beta-Sn3N4 (space group P63/m), (0001) surface, 5.2 Å film
functional: LAK
ionization potential: 5.80 eV
measured: Sn3N4 (Fd-3m): ionisation energy = 5.9 eV (film)